DFT results

compound	symmetry	case	functional	remark	cell volume per atom [Å³ per atom]	expt.
HgZnSSe	P6₃mc, #186	-	GGA-PBEsol	-	23.8	-
AuCuIn₄	P4/mmm, #123	-	r2SCAN+SOC	-	22.1	-
TaSi₂CGe₂	Imm2, #44	-	r²SCAN	-	17.7	-
BaAu₂O₂	I4₁/amd, #141	-	r²SCAN	-	19.1	-
TiSiN2O	Cc	-	r²SCAN	-	14.1	-
TaW5Rh2	P-4m2	-	MACE-MPA-0 (machine-learned potential)	-	15.6	-
GeSiC₂	R3m, #160	-	GGA-PBEsol	-	11.5	-
TiCu₂	Cmcm, #63	-	EAM (force field)	doubtful: it relaxed to a cell whose proportions differ from the given one's by over 8%	13.9	-
NbPdGe	P6₃/mmc, #194	-	HSE	-	15.7	-
Au₃SbSe₄	P-43m, #215	-	LDA	-	22.2	-
Ir₂CoNi	I-4m2, #119	-	BEEF-vdW	-	12.7	-
CsBrCl₂	R-3m, #166	-	HSE	-	35.4	-
CuZn₃Te₄	P-43m, #215	+1% biaxial strain parallel to (110)	LDA	-	26.7	-
SrIn5	P6/mmm	-	rev-vdW-DF2	-	28.2	-
HfIrCu₄	F-43m, #216	-	GGA-PBEsol	-	12.9	-
Ag2GaAl2	P-3m1	-	GGA-PBEsol	-	17.8	-
Mg₃Y₃ZnSi₂	P-62m, #189	-	r²SCAN	-	21.6	-
La₃CuGa₂	P4/mmm, #123	-	GGA-PBEsol	-	24.7	-
antiperovskite Mg₃NSb	-	-	HSE	-	16.3	-
V5Au	Cmmm	-	SevenNet-l3i5 (machine-learned potential)	-	14.2	-
Cd2Sc3InO8	R-3m	-2.4% biaxial strain in the (0001) plane	SevenNet-0 (machine-learned potential)	-	13.3	-
CrB-type YSi	-	-	OFR2	-	21.3	-
Ta₄Nb₃	R-3m, #166	-	mBEEF	-	17.4	-
W₃VGeSi₇	P4mm, #99	-	rVV10	-	13.9	-
HfTiMnPt	P4mm, #99	-	r2SCAN+rVV10	-	15.4	-
AuRhS2	R-3m	-	HSE	-	18.9	-
IrNiSn4	R-3m	-	BEEF-vdW	-	21.9	-
ScLa₂Zn₃	P4/mmm, #123	-	r²SCAN	-	23.4	-
SrRuO₃	I4/mcm, #140	-0.5% biaxial strain parallel to (110)	HSE	-	11.9	unstrained SrRuO3 (Pnma): volume = 12.08 Å³/atom (diffraction)
Ti4PN2S	P-6m2	-	optB88-vdW	-	12.2	-
ZrRhCoAl	F-43m, #216	-	vdW-DF2	not the ground state	16.0	-
CsRbPdH4	Pmmm	-	HSE	-	23.1	-